r2SCAN gives the (111) surface of V2Fe4ZnSi (P4/mmm) a work function φ of 4.29 eV.

r2SCAN+U+rVV10 gives epsilon-Fe2O3 a bulk elastic modulus of 190 GPa. In experiments on Fe2O3 (epsilon, orthorhombic, Pna21), the bulk modulus is 173 GPa (nanostructure, synchrotron powder XRD in diamond anvil cell).